Calculated properties

Compound & Symmetry & Case & Functional & Remark & Result & observed \\
\hline
tetragonal Ba$_{12}$AlZn$_{2}$ & #87 & - & DFT-HSE06 & - & average DOS within approximately ±0.4 eV of the Fermi level 0.976 states/eV per atom; energy relative to the composition-weighted average of Ba$_{4}$Al and Ba$_{4}$Zn in their I4/m forms -3.195 meV atom⁻¹ & - \\
rhombohedral As$_{2}$SSe$_{2}$ & #166 & 2D form, 2 layers thick & r2SCAN+D3(BJ) & - & cleaving energy 0.35 J m⁻² & - \\
monoclinic FeBi$_{2}$F$_{8}$(110) & #12 & 11.5 Å slab & DFT-HSE06 & - & largest on-site spin moment 3.602 Bohr magnetons & - \\
trigonal Pd$_{2}$AuSe$_{3}$ & #164 & - & DFT-HSE06 & - & average DOS within approximately ±0.4 eV of the Fermi level 0.237 states/eV per atom & - \\
orthorhombic ordered Cs$_{0.2}$Rb$_{0.8}$Br(001) & #71 & 12.2 Å slab & SCAN+rVV10 & doubtful: it includes the strain energy of another functional's geometry & surface energy 0.27 J m⁻² & - \\
hexagonal CaPtGe & #189 & - & PET-OMat-S (machine-learned potential) & - & atomic volume 20.0 Å^3/atom & CaPtGe (Pnma): volume 19.59 Å³/atom (diffraction) \\
trigonal KMgSbCl$_{6}$(11$\bar{2}$0) & #149 & 13.4 Å slab & DFT-HSE06 & - & calculated electronic band gap 4.31 eV & - \\
hexagonal Zr$_{5}$Pb$_{3}$As & #193 & - & TM & - & average DOS within approximately ±0.4 eV of the Fermi level 0.518 states/eV per atom & - \\
zinc-blende MgSe & - & point defect Cr$_\text{Mg}$, 1 of 27 replaced & DD-r2SCANH & - & cell spin magnetic moment 4 Bohr magnetons; largest on-site spin moment 3.735 Bohr magnetons & - \\
Ag2Ga2STe3 & C2 & - & OFR2 & - & atomic volume 27.4 Å^3/atom & - \\
tetragonal Sr$_{2}$MnSi$_{2}$O$_{7}$ & #113 & point defect V$_\text{Mn}^{×}$, simulation box of 48 atoms & DFT-r2SCAN & - & cell spin magnetic moment 13 Bohr magnetons; largest on-site spin moment 4.130 Bohr magnetons & - \\
RuIrO4 & I41md & (110) surface, 8.9 Å film & DFT-PBEsol & - & surface energy 2.05 J m⁻² & - \\
monoclinic ordered Al$_{0.2}$Ga$_{0.8}$P$_{0.4}$As$_{0.6}$ & #8 & - & WC & - & m$_{e}$* 0.08 m_e & - \\
tetragonal Hf$_{2}$ZrPd$_{9}$ & #123 & - & DFT-r2SCAN & doubtful: the average over energy may be far from the value at the Fermi level itself, and can even change the other way & average DOS within approximately ±0.4 eV of the Fermi level 0.553 states/eV per atom & - \\
CsRbFeH4 & I-4m2 & - & PBEsol+SOC & - & average DOS within approximately ±0.4 eV of the Fermi level 0.770 states/eV per atom; largest on-site spin moment 2.032 Bohr magnetons; magnitude of the largest atomic orbital magnetic moment 0.197 Bohr magnetons & - \\
ReNb$_3$Se$_8$ & Cm & - & rev-vdW-DF2 & - & calculated electronic band gap 0.00 eV & - \\
monoclinic TiTa$_{2}$Nb$_{6}$ & #12 & point defect V$_\text{Ti}^{×}$, simulation box of 36 atoms & DFT-r2SCAN & - & average DOS within approximately ±0.4 eV of the Fermi level 1.322 states/eV per atom & - \\
SrAuZn2Sn & I4mm & Ge substituting for Sn, 11.1% Ge & HSEsol & - & average DOS within approximately ±0.4 eV of the Fermi level 0.290 states/eV per atom & - \\
Mo8Ru & I4/mmm & (110) surface, 19.8 Å film & r2SCAN+SOC & - & work function φ 4.79 eV & - \\
tetragonal ordered In$_{0.2}$Al$_{0.8}$N(100) & #82 & 7.1 Å slab & DFT (LDA) & - & calculated electronic band gap 0.55 eV & In0.2Al0.8N (alloy, P63mc): band gap 4.44 eV (film, in the basal plane, 300 K, spectroscopic ellipsometry) \\
tetragonal Nb$_{3}$Ge$_{2}$ & #127 & point defect Ge$_\text{Nb}^{×}$ (6-fold site), simulation box of 30 atoms & DFT-r2SCAN & - & average DOS within approximately ±0.4 eV of the Fermi level 0.481 states/eV per atom & - \\
orthorhombic HfTa$_{3}$C$_{4}$ & #65 & point defect Ta$_\text{Hf}^{×}$, simulation box of 32 atoms & DFT-HSE06 & - & average DOS within approximately ±0.4 eV of the Fermi level 0.255 states/eV per atom & - \\
TiIrRh & P2/c & - & HSEsol & - & calculated electronic band gap 0.00 eV & - \\
orthorhombic TlCdSb(010) & #62 & 7.4 Å slab & DFT-r2SCAN & - & conduction band minimum below the vacuum level 3.93 eV & - \\
Bi5SbS4Te5 & P1 & neutral Bi vacancy (site 2 of 5), 30-atom cell, from the pure elements & HSE06+D3(BJ) & doubtful: it includes the strain energy of another functional's geometry & formation energy E$_{f}$ 2.21 eV & - \\
tetragonal ZrAl$_{2}$Si & #139 & - & rSCAN & - & average DOS within approximately ±0.4 eV of the Fermi level 0.344 states/eV per atom & - \\
tetragonal B$_{5}$N$_{2}$P$_{2}$As & #119 & point defect Se$_\text{P}$, x_Se = 10% & DFT-PBEsol & - & calculated ε(lowest unoccupied) − ε(highest occupied) 0.000 eV & - \\
orthorhombic Pd$_{2}$B & #58 & - & OFR2 & - & average DOS within approximately ±0.4 eV of the Fermi level 0.269 states/eV per atom & - \\
orthorhombic Zr$_{3}$Ga$_{5}$ & #63 & point defect Na$_\text{Zr}$ (9-fold site), 1 of 12 replaced & vdW-DF2 & - & average DOS within approximately ±0.4 eV of the Fermi level 0.466 states/eV per atom & - \\
monoclinic CaAu$_{3}$Sn$_{3}$(010) & #11 & 9.4 Å slab & DFT-r2SCAN & - & surface energy 0.59 J m⁻² & - \\
monoclinic Ni$_{7}$Sn$_{8}$ & #10 & point defect V$_\text{Ni}^{×}$ (site 1 of 5), 30-atom supercell, Ni-rich conditions & DFT (LDA) & doubtful: it includes the strain energy of another functional's geometry & formation energy E$_{f}$ 0.51 eV & - \\
cubic Sc$_{2}$RhZn(110) & #225 & 11.5 Å slab & rMS-RPBEl & - & calculated electronic band gap 0.00 eV & - \\